Formula; Space group; System; observed; Functional; Remark; Result
Sb3Te4; P6_3/m; -; -; GGA-PBE; -; calculated bandgap 0.00 eV
HfTaSi2; R-3m; -2% uniaxial strain parallel to [11-20]; -; GGA-PBE; -; "density of states within about 0.2 eV of the Fermi energy 0.522 states/eV per atom; Fermi velocity averaged over the Fermi surface 4.719 10⁵ m/s"
Mg8S7Se; P3m1; -1% uniaxial strain along [0001]; -; GGA-PBEsol; -; average volume per atom 22.9 Å³ per atom
Pb4S3Te; R-3m; -; -; DFT-LDA; -; calculated minimum direct band gap 0.409 eV
CdZnF4; -; isolated sheet, uniaxial ε = +2.4% along the shortest lattice translation; -; HSE06@PBE; -; calculated minimum direct band gap 6.345 eV
TaS2; -; isolated sheet, -1.6% in-plane biaxial strain; -; GGA-PBEsol; -; lowest ω_opt(Γ) (< 0 if imaginary) 232.3 cm-1
PNbS4; I-4; +1% biaxial strain in the (001) plane; -; GGA-PBEsol; -; ε⊥ (normal to the (001) plane) -1.053 %
CuGaCl4; P2/m; -; CuGaCl4 (P-42c): volume = 24.90 Å³/atom (288 K, diffraction); r²SCAN+D3(BJ); -; average volume per atom 20.7 Å³ per atom
Pb2LaTaO6; Pmm2; -; -; HSE; -; calculated minimum direct band gap 3.066 eV
SrCd2As2; P-3m1; +3% axial strain along [1-100] at fixed cross-section; -; optB88-vdW; -; "E_strained − E_unstrained 6.675 meV atom⁻¹; uniaxial normal stress (compression negative) 2.577 GPa"
Ga3PSb2; P3m1; +2% uniaxial strain parallel to [11-20]; -; GGA-PBEsol; -; "lattice parameter along the a axis 4.169 angstrom; unit cell dimension c 10.19 angstrom; crystal density 5.168 g/cm^3; average nearest-neighbour interatomic distance 2.498 angstrom; shortest Sb nearest-neighbour distance 2.594 angstrom; distance from antimony to the furthest atom in its first coordination sphere 2.651 angstrom"
IrNi3Si4; Pm; ε_biax = -1.5% in the (010) plane; -; r²SCAN; -; "distance from silicon to the furthest atom in its first coordination sphere 2.692 angstrom; ε⊥ (normal to the (010) plane) 1.922 %"
Cr3Fe3Sn2; P-6m2; -; -; revTPSS; doubtful: it includes the strain energy of another functional's geometry; enthalpy of formation 0.13 eV per atom
InS; Fm-3m; -; InS (Pnnm): volume = 23.29 Å³/atom (diffraction); GGA-PBEsol; -; average volume per atom 21.7 Å³ per atom
Ba2ZrTiO6; P4/mmm; +1% uniaxial strain along [001], other dimensions held; -; GGA-PBEsol; -; "average nearest-neighbour interatomic distance 2.183 angstrom; shortest O nearest-neighbour distance 1.958 angstrom; distance from oxygen to the furthest atom in its first coordination sphere 2.153 angstrom"
Hf3AuZn2; P-3m1; -; -; SevenNet-l3i5 (machine-learned potential); -; lowest ω_opt(Γ) (< 0 if imaginary) -25.29 cm-1
Sr2GaSbO6; Fm-3m; -; "a = 7.892 Å (cubic); Sr2GaSbO6 (tetragonal, I4/m): density = 6.22 g/cm³"; GGA-PBEsol; -; "crystal density 6.273 g/cm^3; average nearest-neighbour interatomic distance 2.131 angstrom; lattice parameter along the a axis 7.883 angstrom; Sb-site bond length averaged over the 6 nearest neighbours 1.975 angstrom"
W2Sn2S3Se5; P3m1; at 8 gigapascals; -; DFT-LDA; -; density of states within about 0.4 eV of the Fermi energy 0.313 states/eV per atom
Ga2PSb; R3m; ε_biax = +0.5% in the (0001) plane; -; GGA-PBE; -; average volume per atom 25.5 Å³ per atom
ScPd3; Pm-3m; fixed LaPd3 cell; -; GGA-PBE; -; "elastic modulus C44 40.91 GPa; Poisson's ratio (Voigt–Reuss–Hill average) 0.261; longitudinal wave speed cL in a polycrystal 3.566 km s⁻¹; polycrystalline shear wave velocity 2.027 km s⁻¹; Debye temperature (elastic) 251.7 K"
B2 AlRu; -; -; bulk modulus = 208 GPa (polycrystal, experimental column of Table 8); PW91; -; incompressibility 205 GPa
BaSrBi4O12; P2/m; -; -; MACE-MPA-0 (machine-learned potential); -; enthalpy of formation -1.53 eV per atom
Al3As2Sb; P3m1; ε_biax = +1.5% in the (10-10) plane; -; PET-OMat-S (machine-learned potential); -; average volume per atom 26.2 Å³ per atom
TiSnS2Se2; P3m1; -; -; PBE+D3(BJ); -; "lattice parameter along the a axis 3.604 angstrom; unit cell dimension c 11.62 angstrom; crystal density 4.935 g/cm^3; average nearest-neighbour interatomic distance 2.546 angstrom"